[PET-OMAD-S (machine-learned potential)] Pb₃SnS₄ (space group P4/mmm, #123): volume = 25 Å³ per atom
[Stillinger-Weber (force field)] ordered Cd₀.₆Hg₀.₄Se (space group I-4m2, #119): volume = 28 Å³ per atom
[DFT-LDA] ordered MoS₁.₅Te₀.₅ (space group P3m1, #156), [0001] axis strained uniaxially by +0.75%: volume = 19 Å³ per atom
[rev-vdW-DF2] BiSbSeTe₂ (space group Imm2, #44): volume = 32 Å³ per atom
[MACE-MPA-0 (machine-learned potential)] CuInSSe (space group I2₁2₁2₁, #24): volume = 24 Å³ per atom
[SCAN] B2 IrAl, under 5 GPa pressure: volume = 13 Å³ per atom
[rigid-ion Morse (force field)] ordered Zr₀.₂₅Ti₀.₇₅O₂ (space group C222, #21), [001] axis strained uniaxially by +1.5%: volume = 12 Å³ per atom
[DFT (PBEsol)] hexagonal WSi₂: volume = 13 Å³ per atom [measured: WSi2 (I4/mmm): volume = 13.48 Å³/atom (diffraction)]
[DFT-LDA] Cu₂TlGaS₄ (space group I-4, #82): volume = 20 Å³ per atom
[rigid-ion Morse (force field)] Sr₂ZrTiO₆ (space group I4/m, #87), +1.5% equibiaxial strain in (100): volume = 13 Å³ per atom
[PET-OMat-S (machine-learned potential)] HfZrCN (space group Pm, #6), [010] axis strained uniaxially by -1%: volume = 12 Å³ per atom
[SevenNet-l3i5 (machine-learned potential)] MnAlSn (space group P4/nmm, #129): volume = 17 Å³ per atom